compound	symmetry	system	measured	theory	result
CeFeGe2	Cmcm, #63	-	-	PBEsol	mean atomic volume 18 A^3/atom
BaV5O8	P4/m, #83	-	-	r²SCAN+D3(BJ)	mean atomic volume 11 A^3/atom
MgIn2SnO6	P-3m1, #164	at the lattice parameters of MgGa2SnO6	-	evGW0@r²SCAN	strong-absorption edge at α = 10 × 10⁴ cm⁻¹ 4.161 eV; 589 nm reflectivity 10.83 %; index of refraction n for 589 nm light 1.981; imaginary part of the refractive index at 589 nm 0.000; index of refraction n for 193 nm light 1.969; imaginary part of the refractive index at 193 nm 0.457
C34H26	P-1, #2	pressure: 1.5 GPa	-	rVV10	maximum distance from H to its first-shell neighbors 1.093 Å; ΔV/V -8.509 %
Be2Si2BiAs3	C2, #5	-	-	TPSS	theoretical minimum direct band gap 0.705 eV
Mg2CdZnTe4	I-42m, #121	biaxial ε_∥ = +1%, (001) plane	-	HSE06	theoretical minimum direct band gap 2.387 eV; strain energy per atom 0.840 meV/atom; ⟨σ_∥⟩ (tension positive) 0.432 GPa
Ge2SSe	Pmn2_1, #31	biaxial ε_∥ = +1.6%, (010) plane	unstrained Ge2SSe (alloy, Pnma): smallest direct gap 1.38 eV (polarised absorption and photoreflectance)	GW (G0W0 from PBE)	theoretical minimum direct band gap 1.702 eV
Ba2UCrO6	Fm-3m	-	-	mTASK	largest local spin magnetic moment μ_spin 3.027 μB